Computed values

Sc₂PBi (space group No. 194)
functional: DFT (LDA)
remark: doubtful: it relaxed to a cell whose proportions differ from the given one's by over 8%
frequency of the lowest Γ-point optical mode (negative values denote imaginary frequencies): 52.10 cm⁻¹

tetragonal zinc diphosphide, -1.5% uniaxial strain along [001]
functional: DFT-r2SCAN
elastic strain energy: 1.498 meV/atom
σ_uniaxial (tensile > 0): -1.618 GPa

GaIn4P2As3 (space group I-4m2)
functional: AM05
atomic volume: 26.0 Å³ per atom

SnNiLuLi (space group No. 216), +2% biaxial strain in the (001) plane
functional: DFT (LDA)
atomic volume: 16.0 Å³ per atom

AlInSi2S6 (space group Cm), -1.2% uniaxial strain along [100]
functional: r2SCAN+D3(BJ)
elastic strain energy: 0.462 meV/atom
σ_uniaxial (tensile > 0): -0.603 GPa

IrPdGe₂ (space group No. 26)
functional: DFT-PBEsol
frequency of the lowest Γ-point optical mode (negative values denote imaginary frequencies): 79.51 cm⁻¹
electron-phonon coupling parameter: 0.248
electron mean free path at 300 K: 10.60 nm

aluminum phosphide (AlP) (space group No. 136), -1.5% biaxial strain in the (100) plane
functional: r2SCAN+D3(BJ)-ATM
atomic volume: 21.0 Å³ per atom

ordered InP₀.₈Sb₀.₂ (space group No. 160)
functional: PET-OMat-S (machine-learned potential)
stiffness matrix element C44: 23.35 GPa
Poisson's ratio (Voigt–Reuss–Hill average): 0.281
empirical-model Hv: 3.937 GPa
aggregate compressional wave velocity VP: 4.219 km s⁻¹
transverse acoustic velocity vT in polycrystalline form: 2.327 km s⁻¹
θD from the mean sound velocity: 253.4 K

PdNiV₄ (space group No. 65), -1.5% biaxial strain in the (001) plane
functional: WC
density of states N(E) averaged over approximately EF ± 0.2 eV: 1.016 states/eV per atom

A15 PtMo₃ (space group No. 223)
functional: DFT-r2SCAN
formation energy: -0.10 eV per atom

HgK₂SiS₂Se₂ (space group No. 5)
functional: DFT-PBEsol
mh* (harmonic average over directions): 1.048 mₑ
modulus of rigidity (Hill average): 14.23 GPa
aggregate Young's modulus Y (VRH): 37.07 GPa
Poisson's ratio (Voigt–Reuss–Hill average): 0.303
aggregate compressional wave velocity VP: 3.406 km s⁻¹

sodium lutetium sulfide (NaLuS₂) (space group No. 166)
functional: DFT (LDA)
computed Eg (direct): 3.005 eV

Cu₂AgFrTeSe (space group No. 8), 1 + 1 superlattice
functional: PET-MAD-S 1.6+D3(BJ) (machine-learned potential)
remark: doubtful: it relaxed to a cell whose proportions differ from the given one's by over 8%
modulus of rigidity (Hill average): 7.21 GPa
aggregate Young's modulus Y (VRH): 19.23 GPa
largest normal-mode wavenumber at the simulation cell's Brillouin-zone center: 297.4 cm⁻¹
Poisson's ratio (Voigt–Reuss–Hill average): 0.334
aggregate compressional wave velocity VP: 2.270 km s⁻¹
transverse acoustic velocity vT in polycrystalline form: 1.135 km s⁻¹

Zn₃Al (space group No. 166), +3% biaxial strain in the (0001) plane
functional: PET-OMat-S (machine-learned potential)
remark: without LO-TO splitting
highest Γ-point phonon frequency: 265 cm⁻¹

WP (space group P63/mmc), started as NiAs type
functional: DFT-PBEsol
ρab (phonon-limited, 300 K): 24.13 μΩ·cm
c-axis resistivity due to electron-phonon scattering at 300 K: 10.94 μΩ·cm
electron-phonon coupling parameter: 0.537
electron mean free path at 300 K: 6.150 nm
expt.: WP (Pnma): electron–phonon coupling constant 0.453 (single crystal, by McMillan's formula, McMillan formula); WP (orthorhombic MnP-type (B31), Pnma): resistivity 40 μΩ cm (single crystal, 295 K, four-probe resistivity)

Al₂Cs₂P₂S (space group No. 12)
functional: DFT-r2SCAN
atomic volume: 28.0 Å³ per atom

Al₂InSc₂N₅ (space group No. 12), +1% biaxial strain in the (001) plane
functional: DFT-HSE06
computed energy gap: 2.95 eV

Ta₃HfC₄ (space group No. 65)
functional: DFT (LDA)
density of states N(E) averaged over approximately EF ± 0.2 eV: 0.295 states/eV per atom

Al₂BAs₃ (space group No. 156)
functional: PET-OMat-S (machine-learned potential)
atomic volume: 20.4 Å³ per atom

Ag2ZnPbSe4 (space group I-4)
functional: DFT-HSE06
computed energy gap: 0.32 eV

Zn2SiO4 (space group I-42m)
functional: PET-OMat-S (machine-learned potential)
bulk elastic modulus: 100 GPa

lithium nitride (Li₃N) (space group No. 221)
functional: HISS
frequency of the lowest Γ-point optical mode (negative values denote imaginary frequencies): 271.8 cm⁻¹

Be4Si3CN8 (space group C2), -3.6% uniaxial strain along [001], other dimensions held
functional: DFT-HSE06
computed Eg (direct): 5.049 eV

Li₂Na₂Cl₃Br (space group No. 123)
functional: MACE-MPA-0+D3(BJ) (machine-learned potential)
atomic volume: 20.0 Å³ per atom

Bi₂BaTe₄ (space group No. 166)
functional: SCAN
computed Eg (direct): 0.628 eV

HgRuSr₂O₆ (space group No. 12)
functional: DFT-PBEsol
formation energy: -1.64 eV per atom

MgTi2Cr (space group P4/mmm)
functional: DFT-HSE06
density of states N(E) averaged over approximately EF ± 0.2 eV: 0.342 states/eV per atom
average vF: 2.079 10⁵ m/s

aluminum tetraoxycarbide (Al₄CO₄) (space group No. 36), +1.5% uniaxial strain along [001]
functional: DD-RSH-CAM
computed Eg (direct): 6.726 eV

silver aluminum sulfide (AgAlS₂) (space group No. 156), -0.5% biaxial strain in the (10-10) plane
functional: DFT-PBEsol
atomic volume: 17.8 Å³ per atom
expt.: unstrained AgAlS2 (P3m1): volume 18.14 Å³/atom (diffraction)

SnInCuS₄ (space group No. 82)
functional: optB88-vdW
frequency of the lowest Γ-point optical mode (negative values denote imaginary frequencies): 77.65 cm⁻¹

MgPb₂I₆ (space group No. 162)
functional: evGW0@r2SCAN
computed energy gap: 3.87 eV

MgCa₅SSe₅ (space group No. 8)
functional: DFT-r2SCAN
⟨ε∞⟩: 5.121
long-wavelength refractive index n∞ averaged over polarisation directions: 2.263